When Tl2Cu2Zr3S8 (thallium copper zirconium sulfide) (C2/m, #12) is calculated with DFT (r2SCAN), the compression modulus is 37 GPa.
We ran DFT (r2SCAN) on galenobismutite (PbBi2S4) and found that its compression modulus is 34 GPa. As measured, it has a bulk modulus of 43.9 GPa (galenobismutite, single crystal, single-crystal X-ray diffraction).
We ran DFT (r2SCAN) on ZrSi29N40 (Pm, #6) and found that its compression modulus is 246 GPa.
When Ag8Cu8Zn7HfSn8Se32 (P1, #1) is calculated with r2SCAN+rVV10, the compression modulus is 55 GPa.
We ran DFT (r2SCAN) on Si3C (P-4m2, #115) and found that its compression modulus is 132 GPa.
We ran r2SCAN+rVV10 on SrBi2Te4 (strontium bismuth telluride) (R-3m, #166) and found that its compression modulus is 30 GPa.
When DyAgTe2 (P-421m) is calculated with DFT (r2SCAN), the compression modulus is 46 GPa.
When ZnIn2GeN4 (Pc, #7) is calculated with r2SCAN+rVV10, the compression modulus is 164 GPa.
When Sc2Ni3Si (scandium nickel silicide) (P6_3/mmc, #194) is calculated with DFT (r2SCAN), the compression modulus is 156 GPa.
When EuMnO3 (Pnma) is calculated with DFT (r2SCAN), the compression modulus is 182 GPa. Experiment gives it a bulk modulus of 170 GPa (orthorhombic perovskite, 300 K, synchrotron powder XRD in diamond anvil cell).
We ran DFT (r2SCAN) on TaMoB3 (tantalum molybdenum boride) (Cmcm, #63) and found that its compression modulus is 317 GPa.
When Ag2Zn(CO3)2 (R-3, #148) is calculated with DFT (r2SCAN), the compression modulus is 99 GPa.
When orthorhombic I (Cmce) is calculated with r2SCAN+rVV10, the compression modulus is 14 GPa. Experimentally, it has a bulk modulus of 7.7 GPa (298 K).
We ran DFT (r2SCAN) on the Nb-V compound NbV (Pm-3m, #221) and found that its compression modulus is 146 GPa. As measured, NbV (alloy, Im-3m) has a bulk modulus of 153.8 GPa (from elastic constants measured by in-situ neutron diffraction).
When Na2PdBr6 (P21/c) is calculated with r2SCAN+rVV10, the compression modulus is 22 GPa.
We ran DFT (r2SCAN) on UZr2N3 (C2/m) and found that its compression modulus is 228 GPa.